Computed values

Task: estimate the r2SCAN result for TiTa$_{7}$ (R-3m, no. 166).
Answer: volume per atom 17.9 Å^3/atom

Q: What does PBEsol give for Sr$_{2}$Cu$_{3}$Zn$_{8}$Al$_{6}$ (R-3m, no. 166)?
A: The volume per atom is 16.1 Å^3/atom.

Task: estimate the r2SCAN+rVV10 result for ScMo$_{2}$S$_{4}$Cl$_{3}$ (P312, no. 149).
Answer: volume per atom 22.0 Å^3/atom

Task: estimate the r2SCAN+rVV10 result for cubic SnO$_{2}$ (Pa-3, no. 205).
Answer: volume per atom 11.0 Å^3/atom
When SnO2 (P42/mnm) is measured, the volume is 11.91 Å³/atom (diffraction).